Calculated properties

r2SCAN meta-GGA predicts that F3 In1 (R-3c, rhombohedral) has an E_form of -2.81 eV per atom. Measurements on F3 In1 (R-3c) find a formation enthalpy of -1189.9 kJ/mol (298 K).

r2SCAN meta-GGA gives Fe1 P1 W1 (Pnma, orthorhombic) a current spin polarisation (positive for majority spin) of 0.0 %, a minimum directional plasma frequency of 1.64 eV, a highest Drude plasma frequency along any direction of 2.13 eV, a ρλ of 26.3 10⁻¹⁶ Ω m², a product of bulk resistivity and mean free path along the most favourable axis of 18.8 10⁻¹⁶ Ω m² and a highest ρλ among the transport axes of 36.1 10⁻¹⁶ Ω m².

r2SCAN meta-GGA predicts that Heusler CuAuZn2 (Fm-3m) has a V/N of 14.2 Å3/atom. Measurements on CuAuZn2 (Fm-3m) find a volume of 14.26 Å³/atom (diffraction).

r2SCAN meta-GGA gives Cs4NaHf3H2F19 (P21/m) a magnetic moment per atom of 0.00 μB per atom.